Calculated properties

Calculations on orthorhombic NbMoW₂Se₈ in Pmm2, orthorhombic with optB88-vdW yield a density of states within about 0.4 eV of the Fermi level of 0.333 states/eV per atom.
Calculations on the fcc Ag(111) surface (14.4 Å film) with MEAM (force field) yield a surface energy of 0.83 J/m2. Experiment gives Ag (Fm-3m) a mean surface energy of 1.086 J/m².
Calculations on an atomically thin sheet of 3R-MoS₂ (5 layers) with LDA (VWN) yield a mean electron mass of 0.70 m_e.
Calculations on an atomically thin sheet of monoclinic Hf₃Zr₂S₁₀ in C2/m, monoclinic (2 layers) with rev-vdW-DF2 yield a computed smallest direct gap of 1.103 eV.
With PBE, we obtain for the monoclinic GaAl₄As₅(010) surface in Cm, monoclinic (4.0 Å film) an ionization energy of 5.58 eV.
With PBEsol, we obtain for Ge_Si (next to 6 Co and 3 Pd) in hexagonal CoPdSi in P-62m, hexagonal (1 in 9) a density of states within about 0.4 eV of the Fermi level of 0.813 states/eV per atom, a spin polarisation near the Fermi level of -31.47 % and a largest spin moment on one atom of 0.490 μB.
With SevenNet-l3i5 (machine-learned potential), we obtain for neutral Pbᵢ in tetragonal PbSiGe₂ in P-4m2, tetragonal (32-atom cell, from the pure elements) (remark: doubtful: the cells may differ in a second way, such as a distortion that only some of them made, so their differences needn't come from the stated change) a defect formation energy of 1.88 eV.
Calculations on an atomically thin sheet of hexagonal MoSSe in P6₃mc, hexagonal (2 layers) with HSE06@PBE yield a computed band gap of 1.38 eV. Experiment gives MoSSe (P3m1) an optical gap of 1.68 eV (film, 1 layer, photoluminescence).